DFT results

Formula, Symmetry, Case, measured, Method, Remark, Result
Be4TeSe3, Amm2, -, -, DFT-PBEsol, -, ε∞ (isotropic average) 6.269; orientationally averaged refractive index in the long-wavelength limit 2.504
TiOsTl2, F-43m, -, -, PBEsol+SOC, -, density of states N(E) averaged over approximately EF ± 0.2 eV 0.808 states/eV per atom; average band velocity magnitude at EF 2.431 10⁵ m/s
BaSrAsI, R3m, on the lattice of BaSrSbI, -, DFT-HSE06, -, ⟨dNN⟩ 3.381 Å; mean distance between the arsenic site and the 6 closest atoms 3.276 Å
anti-ReO3 Cu3N, -, -, volume = 13.87 Å³/atom (diffraction), HISS, -, volume per atom 13.8 A^3/atom
chalcopyrite CuBS2, -, -0.5% [110] uniaxial strain, -, DFT-r2SCAN, -, static dielectric constant ε0 9.1
Rb2CaMgF6, Fm-3m, -, -, DFT-r2SCAN, -, volume per atom 15.2 A^3/atom
Mg2Zn4S5Se, Pmm2, -, -, r²SCAN+SOC, -, calculated Eg (direct) 0.787 eV
Sc2AsTe, R-3m, -, -, DFT-HSE06, -, E_f -1.51 eV/atom
CoSb3, Im-3, at p = 0.5 GPa, CoSb3 (Im-3) at ambient pressure: volume = 23.69 Å³/atom (diffraction), DFT-HSE06, -, volume per atom 22.6 A^3/atom
Hf2GeAs3, P-4m2, -, -, LAK, -, volume per atom 19.1 A^3/atom
SrAl3Si, I4mm, -, -, MS-PBEl, doubtful, density of states N(E) averaged over approximately EF ± 0.2 eV 0.299 states/eV per atom
InGa7Se6S2, P3m1, +1% uniaxial strain along [11-20], -, r²SCAN+D3(BJ), -, ⟨ε⊥⟩ -0.249 %